Computed values

## triclinic Zr3PtS4Se2Te2 (P1)
HSE06+D3(BJ) results
heat of formation: -1.26 eV atom⁻¹

## Sc2InYN4 (R3m)
optB88-vdW results
hole effective mass mh* harmonically averaged over directions: 0.420 m0

## CoNi2Cu (P4/mmm), on the lattice of CoPt2Cu
PBEsol+DMFT results
largest lasting magnetic moment of any d shell in the paramagnetic regime: 1.673 μB
maximum instantaneous local moment of a d shell: 1.902 μB

## Ba2N2Cl (C2/c)
HSE06 results
atomic volume: 23.7 Å3/atom

## hexagonal Mg3PdGa2Al3 (P-62m)
vdW-DF3-opt1 results
heat of formation: -0.34 eV atom⁻¹

## tetragonal V5RhZn2 (P-4m2)
HISS results
DOS within ~0.2 eV of EF: 0.554 states/eV per atom

## tetragonal Sr2TiPtO6 (I4/m)
MACE-MPA-0 (machine-learned potential) results
atomic volume: 12.6 Å3/atom

## monoclinic Ge4S2SeTe (C2/m)
HSE06 results
heat of formation: -0.08 eV atom⁻¹

## trigonal Ba3Mg2Cu2P4 (P-3m1)
HSE06 results
calculated band gap: 0.83 eV

## B19 TiPd (Pmma), ε_biax = +2.4% in the (100) plane
PBEsol results
lowest zone-centre optic mode frequency (negative when imaginary): 70.70 1/cm

## tetragonal Ca4SbAs (P4/mmm)
HSE12 results
atomic volume: 30.9 Å3/atom

## tetragonal Ga2PN (P-4m2)
LDA results
atomic volume: 15.4 Å3/atom

## orthorhombic Cs3RbNi2O4 (Amm2)
PBEsol results
net magnetization: 0.40 μB per atom

## tetragonal Y2GeS (I-42d)
HSE06 results
calculated smallest direct gap: 0.892 eV
hole effective mass mh* harmonically averaged over directions: 0.900 m0

## hexagonal ZrS2 (P6_3mc), uniaxial strain ∥ [0001]: +3.6%
r2SCAN+D3(BJ) results
atomic volume: 23.7 Å3/atom

## PbV2O6 (P-31m)
HSE06 results
calculated smallest direct gap: 1.855 eV
hole effective mass mh* harmonically averaged over directions: 0.592 m0
lab value: PbV2O6 (Pnma): band gap 2.6 eV